1. C18H18Br2N2O2 (P-1, No. 2): HSE06+D3(BJ) theoretical band gap E_g 4.5 eV
2. PuCo2Si2 (Fmmm, No. 69), +1.5% [100] uniaxial strain: PBEsol lattice constant a 5.468 Å, b lattice parameter 5.396 Å, c lattice constant 9.686 Å, volumetric mass density 9.717 g/cm^3, average nearest-neighbor distance ⟨d_NN⟩ 2.400 Å, shortest Si nearest-neighbour distance 2.259 Å
3. Pd (Fm-3m, No. 225): EAM (force field) bulk modulus B 195 GPa [observed: bulk modulus 181 GPa]
4. Nb8CuNi3 (C2/m, No. 12): HSE06 theoretical band gap E_g 0.0 eV
5. CsMg3ZnBiAs2 (Pmm2, No. 25): r2SCAN m_h* (harmonic average over directions) 0.315 m₀
6. Cd2CoC10N4O8H14Cl4 (P-1, No. 2): HSE06 Debye temperature (elastic) 262.2 K
7. PtPdNi2SiGe3 (Pm, No. 6), -2.4% [001] uniaxial strain: rSCAN electronic DOS in a window of about ±0.2 eV centered on the Fermi energy 0.292 states/eV per atom
8. Pb2CGe (R3m, No. 160), -1.5% [0001] uniaxial strain: r2SCAN volume 25 Å3/atom
9. Y3Ni2MnAl3 (P-62m, No. 189), uud state: LDA (VWN) theoretical band gap E_g 0.0 eV
10. CdPd2Zn (Fm-3m): RPA@r2SCAN formation energy -0.5 eV/atom
11. FeIr3 (P63/mmc): PBEsol (remark: not the ground state; doubtful) electronic DOS in a window of about ±0.2 eV centered on the Fermi energy 1.252 states/eV per atom
12. MgIn2HfN4 (P2/m, No. 10): r2SCAN E_onset (α = 10 μm⁻¹) 3.219 eV, reflectivity R(λ = 589 nm) 23.94 %, imaginary part of the refractive index at 589 nm 0.000, RI at 193 nm 2.265
13. CaCoAgSi2 (I-4m2): WC (remark: doubtful: it includes the strain energy of another functional's geometry) formation energy -0.3 eV/atom
14. AgSnBi2Te4 (P2/m), at 4 GPa: r2SCAN-L electronic DOS in a window of about ±0.2 eV centered on the Fermi energy 0.601 states/eV per atom
15. TaMnCoAl (F-43m, No. 216), +2.4% equibiaxial strain in (110), other strain components zero: HSE03 theoretical minimum vertical band gap 1.101 eV
16. magnetite (Fe3O4): MS-PBEl electronic DOS in a window of about ±0.4 eV centered on the Fermi energy 0.503 states/eV per atom, spin polarization ratio near the Fermi energy -76.43 %, largest atomic spin magnetic moment 3.769 μ_B [observed: ordered moment 3.82 μB (single crystal, for Fe, 298 K, A (tetrahedral) site, 1.2% Ti, room temperature uncertain)]
17. AuPbBi (Fddd, No. 70): HSE06 electronic DOS in a window of about ±0.4 eV centered on the Fermi energy 0.359 states/eV per atom
18. C8H2F4S4 (C2/m, No. 12), external pressure of 4.5 GPa: r2SCAN+D4 m_h* (harmonic average over directions) 1.345 m₀
19. wolframite-type MgWO4 (P2/c, No. 13), +0.75% [100] uniaxial strain: PBEsol distance from W to its farthest first-shell neighbor 2.122 Å, mean ε_trans -0.221 %
20. ordered Ta1.5Nb0.5O3 (P-1, No. 2): PBEsol+DMFT max. long-lived d moment (PM state) 0.000 μ_B, largest instantaneous d-shell magnetic moment 1.553 μ_B
21. ZrTi2PdSi4 (Pm, No. 6), ε_biax = +0.8% in the (010) plane: PBEsol volume 15 Å3/atom
22. V10Fe (C2/m, No. 12): MACE-MPA-0 (machine-learned potential) (remark: without LO-TO splitting) ω_max(Γ) 266 1/cm
23. Ga3AlPAs3 (P3m1, No. 156), ε_biax = +1% in the (10-10) plane: PBEsol average electron effective mass 0.07 m₀
24. Na3Zn (Fm-3m): AM05 theoretical band gap E_g 0.0 eV
25. Ni9ZnSb2 (P4/mmm, No. 123): vdW-DF2 volume 13 Å3/atom
26. B8 BaO, external pressure of 4 GPa: PBEsol (remark: doubtful: two programs disagree under PBEsol) m_h* (harmonic average over directions) 0.871 m₀
27. HP1-SiS2, -3.6% [001] uniaxial strain: r2SCAN+D3(BJ) ΔE vs. the undeformed cell 5.252 meV/atom, uniaxial tensile stress (negative in compression) -1.897 GPa
28. SnHg2ZnTe4 (P-4m2, No. 115): r2SCAN+rVV10+SOC theoretical band gap E_g 0.0 eV
29. AgNCO (P21/m): r2SCAN+D3(BJ) formation energy -0.3 eV/atom [observed: formation enthalpy -0.25 eV/atom (calorimetry)]
30. In5C3N (P63mc, No. 186), ε_biax = -0.75% in the (10-10) plane: PET-OMAD-S (machine-learned potential) volume 16 Å3/atom
31. Sr2W3O8 (C2/m, No. 12), -3.6% equibiaxial strain in (010), other strain components zero: r2SCAN average nearest-neighbor distance ⟨d_NN⟩ 2.052 Å, shortest W nearest-neighbour distance 1.989 Å, distance from W to its farthest first-shell neighbor 2.127 Å
32. monoclinic wolframite ScNbO4: r2SCAN average distance from the Sc site to its 8 nearest neighbors 2.389 Å